First-principles data

We ran GGA-PBEsol on CaNiBN in P4/nmm and found that its mass per unit volume is 4.481 g/cm^3, its mean distance to the closest neighbouring atom is 1.825 Å, its a is 3.481 Å, its unit-cell parameter c is 7.559 Å and its mean Ca-site bond distance (CN = 13) is 2.777 Å. In experiments on CaNiBN (P4/nmm), the density is 4.309 g/cm³ (tetragonal, from X-ray cell) and a = 3.536 Å (tetragonal).

We ran r²SCAN on CuZnN in F-43m and found that its mass per unit volume is 7.253 g/cm^3, its mean distance to the closest neighbouring atom is 2.199 Å, its a is 5.077 Å and its mean Cu-site bond distance (CN = 4) is 2.199 Å.

We ran r²SCAN on K4CdP2 in R-3m and found that its mass per unit volume is 2.174 g/cm^3, its mean distance to the closest neighbouring atom is 2.915 Å, its a is 5.682 Å, its unit-cell parameter c is 27.10 Å and its mean first-shell distance at the P site is 2.397 Å. In experiments on it, a = 5.681 Å (single crystal, single-crystal X-ray diffraction).

We ran GGA-PBEsol on rock-salt ScN ([110] axis strained uniaxially by +1.6%) and found that its mass per unit volume is 4.353 g/cm^3, its mean distance to the closest neighbouring atom is 2.225 Å, its shortest N nearest-neighbour distance is 2.225 Å, its first-shell N bond distance (max.) is 2.248 Å and its average transverse strain is -0.293 %. As measured, unstrained ScN (Fm-3m) has a density of 4.2 g/cm³.

We ran GGA-PBEsol on BaIr<sub>2</sub>P<sub>2</sub> in I4/mmm and found that its mass per unit volume is 9.979 g/cm^3, its mean distance to the closest neighbouring atom is 2.552 Å, its a is 3.940 Å, its unit-cell parameter c is 12.51 Å and its mean Ir-site bond distance (CN = 4) is 2.356 Å. In the lab, it shows a = 3.946, c = 12.572 Å (ThCr2Si2-type tetragonal, ceramic, 300 K, powder XRD).

We ran GGA-PBEsol on wurtzite GaN in P6<sub>3</sub>mc and found that its mass per unit volume is 6.112 g/cm^3, its mean distance to the closest neighbouring atom is 1.946 Å, its a is 3.183 Å, its unit-cell parameter c is 5.186 Å and its mean Ga-site bond distance (CN = 4) is 1.948 Å. Measurements on it find a density of 6.095 g/cm³ (wurtzite, 300 K) and a = 3.18, c = 5.17 Å (hexagonal, 300 K).

When rock-salt NaBr ([001] axis strained uniaxially by +2%) is calculated with r²SCAN, the mass per unit volume is 3.233 g/cm^3, the mean distance to the closest neighbouring atom is 2.955 Å, the shortest Na nearest-neighbour distance is 2.955 Å, the first-shell Na bond distance (max.) is 3.025 Å and the average transverse strain is -0.361 %. Measurements on unstrained NaBr (cubic, Fm-3m) find a density of 3.203 g/cm³ (298 K).

When In2BP3 in I-4m2 is calculated with GGA-PBEsol, the mass per unit volume is 4.600 g/cm^3, the mean distance to the closest neighbouring atom is 2.302 Å, the a is 3.747 Å, the unit-cell parameter c is 17.14 Å and the mean B-site bond distance (CN = 4) is 2.131 Å.

We ran GGA-PBEsol on delta-TiCu in P4/mmm and found that its mass per unit volume is 6.763 g/cm^3, its mean distance to the closest neighbouring atom is 2.683 Å, its a is 2.688 Å, its unit-cell parameter c is 3.787 Å and its mean Ti-site bond distance (CN = 12) is 2.684 Å. When TiCu (P4/mmm) is measured, a = 3.14, c = 2.856 Å (δ, L1_0). When TiCu (amorphous) is measured, the density is 6.25 g/cm³.

When CsCl-type TiRu (biaxially strained by +1% in the (001) plane) is calculated with GGA-PBEsol, the mass per unit volume is 8.630 g/cm^3, the mean distance to the closest neighbouring atom is 2.650 Å, the shortest Ti nearest-neighbour distance is 2.650 Å, the first-shell Ti bond distance (max.) is 2.650 Å and the perpendicular strain ε<sub>⊥</sub> along the (001) normal is -0.587 %.

We ran GGA-PBEsol on L12 Pd<sub>3</sub>Lu and found that its mass per unit volume is 12.63 g/cm^3, its mean distance to the closest neighbouring atom is 2.843 Å, its a is 4.020 Å and its mean Lu-site bond distance (CN = 12) is 2.843 Å. As measured, it has a = 4.036 Å (diffraction).

When TiCuAl in I4mm is calculated with GGA-PBEsol, the mass per unit volume is 5.442 g/cm^3, the mean distance to the closest neighbouring atom is 2.586 Å, the a is 2.830 Å, the unit-cell parameter c is 10.55 Å and the mean Ti-site bond distance (CN = 14) is 2.857 Å.

When ScAl<sub>2</sub>N<sub>3</sub> in P3m1 is calculated with GGA-PBEsol, the mass per unit volume is 3.337 g/cm^3, the mean distance to the closest neighbouring atom is 1.925 Å, the a is 3.192 Å, the unit-cell parameter c is 7.947 Å and the mean Sc-site bond distance (CN = 4) is 2.044 Å.

We ran GGA-PBEsol on HfTiN2 in R3m and found that its mass per unit volume is 8.066 g/cm^3, its mean distance to the closest neighbouring atom is 2.012 Å, its a is 3.336 Å, its unit-cell parameter c is 16.30 Å and its mean Ti-site bond distance (CN = 4) is 1.997 Å.

We ran GGA-PBEsol on ScAlP<sub>2</sub> in P-4m2 and found that its mass per unit volume is 2.426 g/cm^3, its mean distance to the closest neighbouring atom is 2.426 Å, its a is 3.951 Å, its unit-cell parameter c is 5.871 Å and its mean P-site bond distance (CN = 4) is 2.463 Å.

We ran GGA-PBEsol on PdSe in P6<sub>3</sub>/mmc and found that its mass per unit volume is 8.630 g/cm^3, its mean distance to the closest neighbouring atom is 2.619 Å, its a is 3.823 Å, its unit-cell parameter c is 5.638 Å and its mean Pd-site bond distance (CN = 8) is 2.669 Å. Measurements on PdSe (P42/m) find a density of 7.8 g/cm³.

We ran GGA-PBEsol on Ca<sub>3</sub>Ga<sub>3</sub>SnGe<sub>2</sub>H<sub>3</sub> in R3 and found that its mass per unit volume is 4.622 g/cm^3, its mean distance to the closest neighbouring atom is 2.093 Å, its a is 7.239 Å, its unit-cell parameter c is 14.16 Å, its avg. distance from Ge to its 3 NNs is 2.461 Å and its avg. distance from Sn to its 3 NNs is 2.621 Å.

We ran GGA-PBEsol on AuCuIn in F-43m and found that its mass per unit volume is 10.61 g/cm^3, its mean distance to the closest neighbouring atom is 2.672 Å, its a is 6.170 Å and its mean Cu-site bond distance (CN = 4) is 2.672 Å.

We ran r²SCAN on YP<sub>6</sub> in Pm-3m and found that its mass per unit volume is 2.554 g/cm^3, its mean distance to the closest neighbouring atom is 2.321 Å, its a is 5.632 Å and its mean P-site bond distance (CN = 5) is 2.446 Å.

When chalcopyrite LiInTe<sub>2</sub> in I-42d is calculated with GGA-PBEsol, the mass per unit volume is 4.826 g/cm^3, the mean distance to the closest neighbouring atom is 2.746 Å, the a is 6.419 Å, the unit-cell parameter c is 12.59 Å and the avg. distance from Li to its 4 NNs is 2.729 Å. Experiment gives it a density of 4.87 g/cm³ (tetragonal) and a = 6.398, c = 12.46 Å.

We ran GGA-PBEsol on cubic Na<sub>2</sub>S (biaxially strained by +3% in the (110) plane) and found that its mass per unit volume is 1.816 g/cm^3, its mean distance to the closest neighbouring atom is 2.820 Å, its shortest S nearest-neighbour distance is 2.820 Å, its first-shell S bond distance (max.) is 2.885 Å and its perpendicular strain ε<sub>⊥</sub> along the (110) normal is -1.892 %. In the lab, unstrained Na2S (Fm-3m) shows a density of 1.856 g/cm³ (293 K).

When CaGaSnH in P3m1 is calculated with GGA-PBEsol, the mass per unit volume is 4.869 g/cm^3, the mean distance to the closest neighbouring atom is 2.142 Å, the a is 4.332 Å, the unit-cell parameter c is 4.817 Å and the mean Ca-site bond distance (CN = 3) is 2.504 Å. Experiment gives it a = 4.385, c = 4.968 Å (diffraction).

We ran GGA-PBEsol on otavite (CdCO<sub>3</sub>) and found that its mass per unit volume is 4.983 g/cm^3, its mean distance to the closest neighbouring atom is 1.495 Å, its a is 4.960 Å, its unit-cell parameter c is 16.18 Å and its avg. distance from Cd to its 6 NNs is 2.297 Å. When it is measured, the density is 5.026 g/cm³ (hexagonal) and a = 4.923, c = 16.287 Å (calcite type).

We ran GGA-PBEsol on HfNiSi in F-43m and found that its mass per unit volume is 9.410 g/cm^3, its mean distance to the closest neighbouring atom is 2.477 Å, its a is 5.721 Å and its mean Si-site bond distance (CN = 4) is 2.477 Å.